First-principles data

formula, symmetry, system, theory, remark, result, expt.
monoclinic Ga₄Al₄N₃As₅, No. 6, -, PBEsol, -, ΔHf -0.32 eV/atom, -
monoclinic Sn₂Si₄C₅Ge, No. 6, -, LDA, -, average DOS within approximately ±0.4 eV of the Fermi level 0.084 states/eV per atom, -
TaSe₂, -, "2D slab, +1.2% biaxial strain in its plane", PBE+SOC, -, E_vac − EF 5.41 eV, -
alpha-As, -, -, PBE+D4, without LO-TO splitting, ω_max(Γ) 238 cm⁻¹, "highest zone-centre phonon = 256 cm⁻¹ (at room temperature, by Raman spectroscopy, on a single crystal)"
orthorhombic CdHgZnSe₃, No. 44, -, HSE06@PBE, -, computed band gap 1.00 eV, -
trigonal GeVCSn, No. 156, -, LDA, -, average DOS within approximately ±0.2 eV of the Fermi level 0.924 states/eV per atom; average vF 1.899 10⁵ m/s; spin polarization ratio near the Fermi energy -28.21 %; largest single-site spin moment (m_max) 0.432 Bohr magnetons, -
ScTaAl2, Pmn21, +2% biaxial strain in the (001) plane, LAK, -, computed band gap 0.00 eV, -
trigonal Sn₃GeSe₈, No. 164, -, PBE, doubtful: it includes the strain energy of another functional's geometry, ΔHf -0.26 eV/atom, -